First-principles data

FeCo3Mn4 (space group P4/mmm)
functional: r2SCAN meta-GGA
remark: doubtful
softest optical mode frequency at q = 0 (negative if unstable): 108.9 cm^-1

C6H16O4P2 (space group P-1), at 8 GPa
functional: B1WC
theoretical band gap: 4.2 eV

AlScZn4O7 (space group P6_3/mmc)
functional: DFT-LDA
theoretical band gap: 2.1 eV

FeBe5 (space group F-43m), ε = +3% along [001], all other strain components zero
functional: GGA-PBEsol
average DOS within approximately ±0.2 eV of the Fermi level: 0.550 states/eV per atom
spin polarization ratio near the Fermi energy: -60.95 %
maximum local spin moment: 1.344 Bohr magnetons
spin-orbit-induced magnetic anisotropy energy (positive for an easy axis): 0.012 meV per atom
magnetocrystalline anisotropy energy density (positive for an easy axis): 0.227 MJ/m³
atomic orbital magnetic moment (most magnetic element): 0.109 Bohr magnetons

MnC2N2S2 (space group C2/m), ↑↑↓ spin order
functional: HSE06+D3(BJ)
net magnetization: 0.2 μB/atom

BiCoRh2 (space group I4/mmm)
functional: GGA-PBEsol
average DOS within approximately ±0.2 eV of the Fermi level: 0.595 states/eV per atom
mean Fermi velocity ⟨v_F⟩: 3.535 10⁵ m/s
spin polarization ratio near the Fermi energy: -20.06 %
Voigt–Reuss–Hill shear modulus: 68.43 GPa
isotropic Young's modulus in the Voigt–Reuss–Hill (VRH) scheme: 183.2 GPa
elastic modulus C11: 248.9 GPa

Pt2VHfSe8 (space group P2/m), AFM, alternating (001) planes
functional: r2SCAN+D3(BJ)
average DOS within approximately ±0.4 eV of the Fermi level: 0.348 states/eV per atom
maximum local spin moment: 1.547 Bohr magnetons
total energy referenced to the ferromagnetically initialised calculation: -0.44 meV per V atom

Mn2Zr Laves phase, moments aligned ferromagnetically
functional: DFT-LDA
average DOS within approximately ±0.4 eV of the Fermi level: 1.259 states/eV per atom
spin polarization ratio near the Fermi energy: 11.33 %
maximum local spin moment: 0.939 Bohr magnetons

Cs2HfO3 (space group P21/c)
functional: GGA-PBEsol
softest optical mode frequency at q = 0 (negative if unstable): 16.01 cm^-1

ZnTe (space group F-43m)
functional: HSE06 hybrid DFT
theoretical direct band gap: 2.148 eV
hole effective mass (harmonic mean over directions): 0.231 m0
measured: band gap 2.39 eV (2 K), hole mass 0.65 m_e (zincblende, 300 K)

ScCsSe2 (space group Immm), under 8 GPa
functional: TPSSh
theoretical direct band gap: 1.889 eV
optical transition energy (median): 6.022 eV

CoZrLiSi (space group F-43m)
functional: r2SCAN meta-GGA
a-axis lattice constant: 5.941 Å
volumetric mass density: 5.866 g/cm3
mean nearest-neighbour (NN) spacing: 2.572 Å

C2H4N4 (space group Cc)
functional: PET-MAD-S 1.6+D3(BJ) (machine-learned potential)
E_f: 0.0 eV per atom

FeMn3Pt4 (space group I4/mmm), in the unit cell of Ni4Mn3Fe
functional: r2SCAN meta-GGA
remark: doubtful: it relaxed to a cell whose proportions differ from the given one's by over 8%
net magnetization: 2.1 μB/atom

Al4MoNb3 (space group Fmm2)
functional: HSE06 hybrid DFT
theoretical band gap: 0.0 eV

Tl2PBi (space group I-42d), [001]–[110] shear strain: +1.5%
functional: r2SCAN meta-GGA
theoretical band gap: 0.0 eV

AgMg2Cl5 (space group Cmcm)
functional: PBE0-1/3
theoretical direct band gap: 6.188 eV

TiZrHf2Se8 (space group C2/m)
functional: r2SCAN+rVV10
theoretical band gap: 0.3 eV

URuB4 (space group Cmmm)
functional: HSE06 hybrid DFT
remark: doubtful: it includes the strain energy of another functional's geometry
E_f: -0.6 eV per atom

U3Si2C2 (space group I4/mmm)
functional: optB88-vdW
remark: doubtful: it includes the strain energy of another functional's geometry
E_f: -0.3 eV per atom

Al4CoHf2 (space group Cm)
functional: HSE12s
V/N: 17 Å3/atom

Ni3Co3Fe (space group I4mm)
functional: GGA-PBEsol
E_f: 0.0 eV per atom

Sc2MgSe2Te2 (space group C2)
functional: r2SCAN meta-GGA
Voigt–Reuss–Hill shear modulus: 8.51 GPa
isotropic Young's modulus in the Voigt–Reuss–Hill (VRH) scheme: 22.65 GPa
ν (Hill average): 0.331
longitudinal sound velocity v_l (polycrystalline): 3.004 km s⁻¹
transverse wave speed c_T in a polycrystalline solid: 1.509 km s⁻¹

Al2Zr5C3 (space group R-3m)
functional: HSE06 hybrid DFT
E_f: -0.9 eV per atom

CoTa (space group P4/mmm)
functional: GGA-PBEsol
V/N: 14 Å3/atom

NiLaO6Br (space group P312), 120° spin spiral
functional: HSE06 hybrid DFT
remark: doubtful: the k-mesh, or the interpolation on it, may be too coarse
energy relative to the FM-initialized state: -9.117 meV per Ni atom

C12H16Cl2AuN4O2 (space group P-1), at 4 GPa
functional: HSE06+D3(BJ)
theoretical band gap: 0.0 eV

Ti2SnBaO6 (space group Cm)
functional: MACE-MPA-0 (machine-learned potential)
softest optical mode frequency at q = 0 (negative if unstable): -29.24 cm^-1

Al6Si5 (space group R-3c), under uniaxial strain of +1% in the [0001] direction
functional: r2SCAN meta-GGA
hole effective mass (harmonic mean over directions): 0.357 m0
E(ε) − E(0): 0.951 meV per atom
axial stress under uniaxial loading (tensile positive): 1.571 GPa

NbW2S3Te3 (space group Cm), -1.2% biaxial strain in the (100) plane
functional: r2SCAN+D3(BJ)
theoretical band gap: 0.0 eV

C10H8N6 (space group P2_1/c), [100]–[010] shear strain: +1.12%
functional: r2SCAN+D4
E(ε) − E(0): 0.028 meV per atom
σ_shear: 0.081 GPa

TaZrHfSe6 (space group R3)
functional: PET-OMAD-S (machine-learned potential)
remark: doubtful: it includes the strain energy of another functional's geometry
E_f: -1.1 eV per atom